First-principles data

1. Fe$_2$Co$_5$Ni$_5$ (space group C2/m): BEEF-vdW net magnetization 1.37 μ_B/atom
2. PdPtSi2 (space group Pmc21): DFT-HSE06 E$_{form}$ -0.72 eV atom⁻¹
3. ordered Sc$_{0.6}$In$_{0.4}$N (space group Immm), (100) biaxial strain, ε = +1.5%: DFT-r2SCAN length of lattice vector a 3.208 Å, length of lattice vector b 4.650 Å, c 16.32 Å, calculated density 5.930 g/cm³, average nearest-neighbor distance 2.265 Å, shortest Sc–neighbor distance in the first coordination shell 2.221 Å
4. MgP$_2$O$_6$ (space group P$\bar{3}$1m): MACE-MPA-0 (machine-learned potential) lowest zone-centre optic mode frequency (negative when imaginary) 275.7 cm-1
5. CuCNTe (space group P6$_3$mc): DFT-r2SCAN hole effective mass m$_h$* harmonically averaged over directions 0.378 m_0, median of the energy distribution of optical transitions 4.865 eV
6. C$_2$H$_6$Hg (space group P2$_1$/c), 2 GPa: rVV10 electron effective mass m* 0.85 m_0
7. Sc$_3$GaAl$_2$N$_6$ (space group Cm), +0.8% [001] uniaxial strain: DFT-PBEsol electron effective mass m* 0.73 m_0
8. AlAsO$_4$ (space group P1): DFT-HSE06 volume per atom 16.0 Å^3/atom; vs measured: AlAsO4 (P3121): volume 13.63 Å³/atom (293 K, diffraction)
9. IrPt4Al5 (space group P4/mmm): DFT-HSE06 volume per atom 14.2 Å^3/atom
10. C$_7$H$_5$NO$_5$ (space group P$\bar{1}$), (100) biaxial strain, ε = -0.8%: HSE06+D3 largest C–ligand distance in the first coordination shell 1.463 Å, ε$_⊥$ (normal to the (100) plane) 1.151 %
11. ScCoCuSn (space group F-43m): DFT-r2SCAN volume per atom 15.3 Å^3/atom
12. Na2InBiBr6 (space group R3): MGGAC (remark: doubtful) electron effective mass m* 1.14 m_0
13. Hf$_3$Zr$_3$PtSb$_2$ (space group P$\bar{6}$2m): PET-OMat-S (machine-learned potential) volume per atom 21.8 Å^3/atom
14. PtNi$_2$In$_4$ (space group R$\bar{3}$m), -1.5% [0001] uniaxial strain: DFT-PBEsol density of electronic states g(E) within roughly 0.2 eV on either side of the Fermi level 0.583 states/eV per atom, E$_{strained}$ − E$_{unstrained}$ 0.740 meV atom⁻¹, applied uniaxial stress (σ > 0 for tension) -0.610 GPa
15. VAu (space group P4/mmm): PBEsol+DMFT largest long-lived d-shell local moment in the paramagnetic state 1.136 Bohr magnetons, maximum short-time (τ = 0) d-shell moment 2.271 Bohr magnetons, mass enhancement factor 2.073
16. ZnHg$_4$SeTe$_4$ (space group Imm2): DFT-PBEsol volume per atom 32.1 Å^3/atom
17. C$_3$H$_{20}$N$_4$O$_{10}$ (space group Fmm2), 2 GPa: HSE06+D3(BJ) volume per atom 7.5 Å^3/atom; vs measured: C3H20N4O10 (Fmm2) at ambient pressure: volume 8.10 Å³/atom (diffraction)
18. MnNi$_2$As (space group P4/mmm), (001) biaxial strain, ε = -2.4%: MS-B86bl density of electronic states g(E) within roughly 0.4 eV on either side of the Fermi level 0.469 states/eV per atom, spin polarization around the Fermi energy -4.26 %, maximum spin magnetic moment on a single atom 3.136 Bohr magnetons
19. Rb$_2$PuO$_2$Cl$_4$ (space group C2/m): DFT-PBEsol maximum spin magnetic moment on a single atom 1.631 Bohr magnetons
20. Sc4C3 (space group I-43d), -2.4% biaxial strain in the (110) plane: DFT-r2SCAN E$_{strained}$ − E$_{unstrained}$ 12.24 meV atom⁻¹, average in-plane normal stress (+ tensile, − compressive) -6.192 GPa
21. Ti$_2$MoSi$_2$ (space group P4/mbm), at the lattice parameters of V$_2$MoSi$_2$: DFT-r2SCAN average nearest-neighbor distance 2.407 Å, ⟨d$_{NN}$⟩ (Ti site, 6-fold coordination) 2.503 Å
22. GeIn$_4$STe$_6$ (space group P$\bar{3}$m1): DFT-r2SCAN (remark: doubtful: it includes the strain energy of another functional's geometry) E$_{form}$ -0.32 eV atom⁻¹
23. Hf$_8$Ni (space group I4/mmm): DFT-PBEsol E$_{form}$ 0.06 eV atom⁻¹
24. Zr$_5$Ge$_3$ (space group P6$_3$/mcm): DFT-PBEsol calculated energy band gap 0.00 eV; vs measured: band gap 0 eV (metallic, no gap)